Simulation summary

Formula; Symmetry; System; Functional; Result; observed
WC-type TaC; P-6m2; -; GGA-PBE; "DOS within ~0.2 eV of E_F 0.837 states/eV per atom; average v_F 3.632 10⁵ m/s"; -
PtNi3Pb2Si2; Pm; on the lattice of PtNi3Ge2Si2; r2SCAN meta-GGA; DOS within ~0.2 eV of E_F 0.255 states/eV per atom; -
Pt3PdGeSi3; Pm; -; WC; DOS within ~0.2 eV of E_F 0.245 states/eV per atom; -
LaCrGe3; P63/mmc; -; revPBE; "DOS within ~0.2 eV of E_F 0.340 states/eV per atom; degree of spin polarisation around E_F -57.21 %; max. atomic spin moment m_s 1.402 μB"; ordered moment = 1.25 μB (hexagonal BaNiO3-type, for Cr)